[DFT-PBEsol] In4ZnMgO8 (F-43m), under uniaxial strain of -0.75% in the [111] direction (remark: without LO-TO splitting): top zone-centre optical mode = 581 cm-1
[hybrid DFT (HSE06)] Co3MoTi4 (P4/mmm) (remark: without LO-TO splitting): top zone-centre optical mode = 334 cm-1
[DFT-PBEsol] W2RuPt (P4/mmm) (remark: without LO-TO splitting): top zone-centre optical mode = 215 cm-1
[PET-MAD-S 1.6 (machine-learned potential)] ordered In0.75Al0.25Sb (R3m) (remark: without LO-TO splitting): top zone-centre optical mode = 308 cm-1
[DFT-PBEsol] HfZrSnC (P-3m1) (remark: without LO-TO splitting): top zone-centre optical mode = 591 cm-1
[DFT (r2SCAN)] GaAlB2P4 (Amm2) (remark: without LO-TO splitting): top zone-centre optical mode = 678 cm-1
[MACE-MPA-0 (machine-learned potential)] Ni3Ti5 (P4/mmm) (remark: without LO-TO splitting): top zone-centre optical mode = 288 cm-1
[DFT-PBEsol] 2H-silver aluminate, +2.25% [11-20]/[0001] shear strain (remark: without LO-TO splitting): top zone-centre optical mode = 782 cm-1; vs experimental value: unstrained AgAlO2 (3-layer polytype, R-3m): highest zone-centre phonon 711 cm⁻¹ (powder, Raman)
[DFT-PBEsol] rock-salt SnSe (Fm-3m), -4.5% uniaxial strain along [111] (remark: without LO-TO splitting): top zone-centre optical mode = 68 cm-1
[DFT (r2SCAN)] ordered In0.125Al0.875N (P3m1) (remark: without LO-TO splitting): top zone-centre optical mode = 881 cm-1
[DFT-PBEsol] Zn2MgS3 (P3m1), at 1 GPa (remark: without LO-TO splitting): top zone-centre optical mode = 387 cm-1
[DFT-PBEsol] In2Y2S (R-3m), +1% (0001) biaxial strain (remark: without LO-TO splitting): top zone-centre optical mode = 324 cm-1
[r2SCAN+D4] ordered Rb2Se0.5Te0.5 (R-3m) (remark: without LO-TO splitting): top zone-centre optical mode = 106 cm-1
[vdW-DF2] GaCu2Sr (C2/m) (remark: without LO-TO splitting): top zone-centre optical mode = 195 cm-1
[DFT-PBEsol] Zn2Pb3Se5 (C2/m) (remark: without LO-TO splitting): top zone-centre optical mode = 252 cm-1
[PET-MAD-S 1.6 (machine-learned potential)] AgBaCl6 (R-3m) (remark: without LO-TO splitting): top zone-centre optical mode = 268 cm-1
[DFT (r2SCAN)] LaScPt2Zn (I-4m2), -3% biaxial strain in the (001) plane (remark: without LO-TO splitting): top zone-centre optical mode = 255 cm-1
[SevenNet-0 (machine-learned potential)] Ag2POF5 (Imm2) (remark: without LO-TO splitting): top zone-centre optical mode = 931 cm-1
[DFT (LDA)] HPbSeCl (C2/m), +3% (001) biaxial strain (remark: without LO-TO splitting): top zone-centre optical mode = 2209 cm-1
[r2SCAN+D3(BJ)-ATM] Na2HOCl (P21/m) (remark: without LO-TO splitting): top zone-centre optical mode = 3787 cm-1
[DFT (r2SCAN)] AlZnAgTe3 (Cm) (remark: without LO-TO splitting): top zone-centre optical mode = 329 cm-1
[DFT (r2SCAN)] ZnCd4S4Se (R3m) (remark: without LO-TO splitting): top zone-centre optical mode = 320 cm-1
[DFT (r2SCAN)] In3Nb2HfTi6 (Cmmm), +1.2% (001) biaxial strain (remark: without LO-TO splitting): top zone-centre optical mode = 244 cm-1
[DFT-PBEsol] barium calcium tungstate (C2/m), under uniaxial strain of +2% in the [001] direction (remark: without LO-TO splitting): top zone-centre optical mode = 805 cm-1; vs experimental value: unstrained Ba2CaWO6 (I4/m): highest zone-centre phonon 834 cm⁻¹ (powder, Raman)
[DFT (LDA)] InY3O (Pm-3m) (remark: without LO-TO splitting): top zone-centre optical mode = 427 cm-1
[MACE-MPA-0+D3(BJ) (machine-learned potential)] MgGeSb2O8 (C2/m) (remark: without LO-TO splitting): top zone-centre optical mode = 781 cm-1
[optB86b-vdW] NiRu2W (P4/mmm) (remark: without LO-TO splitting): top zone-centre optical mode = 231 cm-1
[PET-MAD-S 1.6 (machine-learned potential)] L12 Pd3Pt (remark: without LO-TO splitting): top zone-centre optical mode = 220 cm-1
[DFT (r2SCAN)] CaSrSb (I4/mmm) (remark: without LO-TO splitting): top zone-centre optical mode = 215 cm-1
[DFT-PBEsol] Ga7P4Sb3 (R3m) (remark: without LO-TO splitting): top zone-centre optical mode = 357 cm-1
[MACE-MPA-0 (machine-learned potential)] Pb2PtCaO6 (Cmmm), under uniaxial strain of +1.5% in the [100] direction (remark: without LO-TO splitting): top zone-centre optical mode = 526 cm-1
[DFT (r2SCAN)] Ga4HgP4Te (R3m) (remark: without LO-TO splitting): top zone-centre optical mode = 371 cm-1